DFT results

Task: estimate the GW (G₀W₀@r²SCAN) result for 2H-ZnSe (starting from the wurtzite structure).
Answer: calculated minimum direct band gap 2.631 eV
In experiments on it, the band gap is 2.87 eV (at 15 K, by transmission spectroscopy, on a single crystal).

Task: estimate the PBE0@PBE result for Cd1 Hg1 Mg1 Se3 (No. 156) (lattice fixed to that of MgHgCdS3).
Answer: calculated minimum direct band gap 2.055 eV

Task: estimate the GW (G₀W₀@r²SCAN) result for TiSiO4 (I41/a) (+4.5% uniaxial strain along [110], other dimensions held).
Answer: calculated minimum direct band gap 3.862 eV

Q: What does HSE12 give for an ultrathin sheet of Cl2 Nb1 Se2 (in-plane uniaxial ε = +2%, ⊥ shortest lattice translation, other dimensions kept constant)?
A: The calculated minimum direct band gap is 2.413 eV and the reciprocal of the direction-averaged inverse hole effective mass is 7.029 m_0.

Q: What does M11 give for Ge2 Sb1 Sc1 Te5 (No. 156) (-1% biaxial strain parallel to (0001))?
A: The calculated minimum direct band gap is 3.801 eV.

Task: estimate the HSE06@PBE result for an ultrathin sheet of Ge1 S3 Sn1 (+3% in-plane biaxial strain).
Answer: calculated minimum direct band gap 2.778 eV

Task: estimate the r²SCAN+rVV10+SOC result for C6F4I2 (P21/c) (+2% biaxial strain in the (001) plane).
Answer: calculated minimum direct band gap 3.132 eV

Q: What does MVS give for Hf1 Mo2 O8 (No. 164)?
A: The calculated minimum direct band gap is 4.149 eV.